DFT-LDA run on full-Heusler Fe2TiSi(110) surface, 4.0 Å thick (remark: doubtful: it includes the strain energy of another functional's geometry) finished: E_surf = 2.99 J m-2
BLYP run on La5NS4(100) surface [R-3m, #166], 13.6 Å thick (remark: doubtful: it includes the strain energy of another functional's geometry) finished: E_surf = 0.99 J m-2
HSE run on AuBa2Se [Cmcm, #63], Cl at the Se position (Cl_{Se}), 1 out of 8 finished: density of states N(E) averaged over approximately EF ± 0.4 eV = 0.556 states/eV per atom
r²SCAN run on MoWTaTi [F-43m, #216], neutral Ti antisite on the W site (Ti_{W}), supercell of 32 atoms finished: average outward relaxation of the first-neighbor shell around the defect = 0.029 Å, maximum host-atom displacement = 0.042 Å
GGA-PBEsol run on MnCrY2O6(010) surface [P2_1/c, #14], 11.3 Å thick (remark: not the ground state) finished: CBM depth below vacuum = 3.83 eV
GGA-PBEsol run on ordered Ba0.5Sr0.5Au2, (100) thin film, ~7 Å thick ({11-20} of the parent hexagonal lattice), outermost Au replaced by Cu finished: average distance from each atom to its closest neighbor = 2.705 Å, distance between the outermost atomic planes = 4.458 Å, nearest-neighbor distance between a substituted site and the rest of the film = 2.558 Å
r²SCAN run on TiSn2O4 [P4_2/mbc, #135], Pd at the Sn position (Pd_{Sn}), 1 out of 8 finished: lattice constant c = 5.963 Å, average distance from the impurity site to the 3 nearest atoms = 2.414 Å, ΔV/V (per-atom volumes) = -3.195 %
BEEF-vdW run on Pd2RuHf3, (110) thin film, thickness ≈ 9 Å finished: density of states N(E) averaged over approximately EF ± 0.2 eV = 0.752 states/eV per atom
PET-OMat-S (machine-learned potential) run on CoBaSeSO8 [Cm, #8] finished: volume per atom = 15.3 Å³/atom
SOGGA run on Ga2NiRhSr [I-4m2, #119], Pt at the Rh position (Pt_{Rh}), 1 out of 5 (remark: doubtful: it includes the strain energy of another functional's geometry) finished: substitution energy E_sub = -0.36 eV
HISS run on Zr4HfC2N3 [I4mm, #107] finished: density of states N(E) averaged over approximately EF ± 0.4 eV = 0.202 states/eV per atom
mBJ run on calcite-type indium(III) borate finished: calculated VBM–CBM gap = 4.94 eV [measured: band gap = 5.4 eV (powder)]
HSE run on V2ZrTe6, Bi at the Te position (Bi_{Te}) (next to 2 V and 1 Zr) in a sheet, 1 out of 18 finished: density of states N(E) averaged over approximately EF ± 0.4 eV = 0.218 states/eV per atom, degree of spin polarisation around EF = 15.99 %, maximum site-projected spin moment = 2.057 Bohr magnetons
GGA-PBEsol run on Al2SrTe4 [P4/nbm, #125] finished: Debye temperature derived from elastic moduli = 195.5 K
r2SCAN+rVV10 run on La2Si2O7 (lanthanum pyrosilicate) [P1, #1], Se at the O position (Se_{O}) (site 1 of 14), 1 out of 28 (remark: doubtful: it includes the strain energy of another functional's geometry) finished: substitution energy E_sub = 4.42 eV
WC run on ZrTiCuS4 [Imma, #74] finished: density of states N(E) averaged over approximately EF ± 0.4 eV = 0.467 states/eV per atom
RPA@r2SCAN run on GaFe3N4 [P-43m] (remark: doubtful: a missing or small moment may come from starting with too little spin, or none) finished: heat of formation = 0.11 eV/atom
GGA-PBEsol run on Mn4ZrTiSe8 [P-1] finished: density of states N(E) averaged over approximately EF ± 0.4 eV = 0.650 states/eV per atom, degree of spin polarisation around EF = -0.26 %, maximum site-projected spin moment = 3.388 Bohr magnetons, enthalpy of mixing ΔH_mix from the C2/m end members Mn2TiSe4 and Mn2ZrSe4 = 6.198 meV/atom
HISS run on Al4In2P3As3 [P3m1, #156] finished: calculated width of the largest electronic gap close to EF = 1.954 eV, calculated highest occupied to lowest unoccupied eigenvalue gap = 1.954 eV
r²SCAN run on tetragonal BaTiO3 [P4mm], Y substituting for Ba, 1 in 8 finished: substitution energy E_sub = -0.32 eV
N12 run on cubic antiperovskite SnCa3O, P at the Sn position (P_{Sn}), 1 out of 8 (remark: doubtful) finished: total magnetic moment per cell = 0.000 Bohr magnetons, maximum site-projected spin moment = 0.000 Bohr magnetons
GGA-PBEsol run on CoNiCu2 [R3m], (11-20) surface, 6.2 Å film finished: density of states N(E) averaged over approximately EF ± 0.2 eV = 0.912 states/eV per atom, degree of spin polarisation around EF = -66.45 %, maximum site-projected spin moment = 1.879 Bohr magnetons
GGA-PBEsol run on NiPtHf2Si2(11-20) surface [R3m, #160], 10.4 Å thick finished: CBM depth below vacuum = 4.07 eV
r2SCAN+rVV10 run on Tl2O (dithallium oxide) [R-3m, #166], neutral vacancy on the Tl sublattice (V_{Tl}) (site 2 of 2), supercell of 24 atoms finished: calculated width of the largest electronic gap close to EF = 0.422 eV, calculated highest occupied to lowest unoccupied eigenvalue gap = 0.000 eV